Compound; Symmetry; Functional; Remark; Cell volume per atom [A^3/atom]; lab value
tetragonal Hf₅Ga₃; P4/mmm; PET-OMat-S (machine-learned potential); doubtful: it relaxed to a cell whose proportions differ from the given one's by over 8%; 19.6; Hf5Ga3 (P63/mcm): volume = 19.48 Å³/atom (diffraction)
trigonal RbCuInF₆; P312; MS-B86bl; -; 19.0; -